Calculated properties

AuAg4In3 (P-6m2); PBEsol; cell volume per atom 19.6 Å³/atom
Zr3Ta3C4 (#156); PBEsol; cell volume per atom 14.1 Å³/atom
brownmillerite-type Sr2In2O5; PBEsol; cell volume per atom 15.5 Å³/atom [experiment: volume = 15.46 Å³/atom (diffraction)]
ZnGeTi2O6 (#146), under biaxial strain of -3% in the (0001) plane; PBE; cell volume per atom 11.2 Å³/atom
SnPbSi2Ge4 (#82), under biaxial strain of -1% in the (001) plane; PBE; cell volume per atom 25.9 Å³/atom
SrMgO2 (R-3m); LDA; cell volume per atom 12.5 Å³/atom
In2GaAlO6 (P-6m2); SevenNet-0+D3(BJ) (machine-learned potential); cell volume per atom 11.4 Å³/atom
aluminum sulfide (Al2S3) (#167), under biaxial strain of -3% in the (0001) plane; PBEsol; cell volume per atom 16.4 Å³/atom